Simulation summary

Within HSEsol, Y3CoC4 (space group C2/m) is found to have a density of states within about 0.2 eV of the Fermi level of 0.194 states/eV per atom.

Within OFR2, AgCO3 (space group #167) (+2% biaxial strain in the (0001) plane) is found to have a volume of 11 Å³ per atom.

Re3S4Se2 (space group #156) was studied in rev-vdW-DF2, where its energy of formation equals -0.3 eV per atom.

C2Cu2N2OSe (space group #156) was studied in r2SCAN, where its energy of formation equals 0.1 eV per atom.

GaAl2P3 (space group P3m1) (+1.6% uniaxial strain along [0001]) was studied in GFN1-xTB (tight binding) (remark: without LO-TO splitting), where its top optical phonon equals 377 cm⁻¹.

SC16 gallium arsenide (+0.8% biaxial strain in the (001) plane) was studied in GAM, where its volume equals 24 Å³ per atom. Measurements on unstrained GaAs (F-43m) find a volume of 22.59 Å³/atom (diffraction).

In6N2P3Sb (space group #6) was studied in PET-OMat-S (machine-learned potential), where its shear modulus (Hill average) equals 29.31 GPa, its Young's modulus (Hill average) equals 76.17 GPa, its Poisson's ratio (Hill average) equals 0.299, its Vickers hardness (empirical estimate) equals 4.426 GPa, its longitudinal speed of sound in a polycrystal equals 4.349 km/s and its transverse speed of sound in a polycrystal equals 2.327 km/s.

Rh2CuAl4 (space group I4/mmm) was studied in PBEsol, where its density of states within about 0.2 eV of the Fermi level equals 0.386 states/eV per atom.